## monoclinic InGaS3(010) surface [Cm], 7.7 Å film
DFT-PBE results
calculated band gap Eg: 1.92 eV
expt.: bulk InGaS3 (P61): band gap 2.73 eV (imaging spectroscopic ellipsometry)